| Formula | Symmetry | Theory | Result | lab value |
|---|---|---|---|---|
| orthorhombic Sc7GaS5 | Cmcm, no. 63 | r²SCAN | Drude plasma frequency 2.52 eV; √⟨v_F²⟩ 2.83 ×10⁵ m/s; product of resistivity and mean free path 23.5 ×10⁻¹⁶ Ω m²; lowest Drude plasma frequency 1.99 eV; maximum plasma frequency 2.80 eV; figure of merit ρλ along the optimal transport axis 19.5 ×10⁻¹⁶ Ω m² | - |
| triclinic Au5Ga2Bi2 | P-1, no. 2 | r²SCAN | N_5d(EF) of Au in states/(eV·Au atom) 0.085; N_4s(EF) of Ga in states/(eV·Ga atom) 0.073; N_4p(EF) of Ga in states/(eV·Ga atom) 0.38; N_6s(EF) of Bi in states/(eV·Bi atom) 0.019; N_6p(EF) of Bi in states/(eV·Bi atom) 0.69 | - |
| TlCdPS4 | P21/m | r²SCAN+rVV10 | main component Vzz of the EFG tensor at Tl 6.76 ×10²¹ V/m²; asymmetry parameter η of the Tl EFG tensor 0.00; main component Vzz of the EFG tensor at Cd -6.92 ×10²¹ V/m²; asymmetry parameter η of the Cd EFG tensor 0.54; main component Vzz of the EFG tensor at P -0.65 ×10²¹ V/m²; asymmetry parameter η of the P EFG tensor 0.97 | - |
| rhombohedral CrW2Se2S4 | R3m, no. 160 | r²SCAN+rVV10 | shear modulus 35.2 GPa; Young's modulus 86.3 GPa; Poisson ratio 0.23; mass per unit volume 6.96 g/cm³; bulk modulus B 37.5 GPa; elastic anisotropy index Aᵁ 5.6 | - |
| tetragonal NiIr2Ga3 | P4/mmm, no. 123 | r²SCAN | elastic constant C11 328 GPa; elastic constant C12 146 GPa; elastic constant C13 195 GPa; elastic constant C33 243 GPa; elastic constant C44 84.5 GPa; elastic constant C66 78.9 GPa | - |
| Ca2PdAu3Zn4 | P-4m2 | r²SCAN | bandwidth of hyperbolic dispersion 0.00 eV; mean interband ε″ (800–2500 nm) 48 | - |
| NbSeSCl2 | P-1 | r²SCAN+rVV10 | main component Vzz of the EFG tensor at Nb 7.51 ×10²¹ V/m²; asymmetry parameter η of the Nb EFG tensor 0.20; modulus of the niobium nuclear quadrupole coupling e²Qq/h 58.1 MHz; highest-frequency Nb NQR line 9.65 MHz; main component Vzz of the EFG tensor at Se 43.1 ×10²¹ V/m²; asymmetry parameter η of the Se EFG tensor 0.26 | - |
| tetragonal Y4Ni2Pd | I-42d, no. 122 | r²SCAN | Im ε_inter at ħω = 3 eV 10; Im ε_inter at ħω = 5 eV 5.5 | - |
| monoclinic Tl2Te3 (dithallium tritelluride) | C2/c, no. 15 | HSE06 | calculated minimum direct band gap 1.10 eV; calculated band gap with SOC 0.67 eV; calculated smallest same-k valence-to-conduction gap with SOC 0.94 eV | band gap = 0.7 eV, band gap = 0.7 eV (single crystal, conductivity and Hall effect) |
| orthorhombic Ag2Au7Ge2 | Immm, no. 71 | r²SCAN | DOS(EF) 0.28 per eV per atom | - |
| monoclinic C9H11NO5S | P2_1, no. 4 | r²SCAN+rVV10 | energy separation between the two highest valence bands 0.00 eV | - |
| rhombohedral RbNp(AsO4)2 | R-3, no. 148 | r²SCAN | local magnetic moment on Np 1.85 μ_B | - |
| MoCr2Ga | Ama2 | r²SCAN | formation energy from the elements 0.0 eV/atom | - |
| orthorhombic La5Al2 | Ibam, no. 72 | r²SCAN | N_5d(EF) of La in states/(eV·La atom) 1.09; N_4f(EF) of La in states/(eV·La atom) 0.11; N_3p(EF) of Al in states/(eV·Al atom) 0.39 | - |
| rhombohedral IrCu3 | R-3m, no. 166 | r²SCAN | 400–700 nm absorption cross section per volume of a sphere in water in the small-particle limit 16 μm²/μm³; 700–1350 nm absorption cross section per volume of a sphere in water in the small-particle limit 4.1 μm²/μm³ | - |
| B2 NdCd | - | r²SCAN | wavelength of the reflectance dip 450 nm; reflectance R(λ_dip) 46 % | - |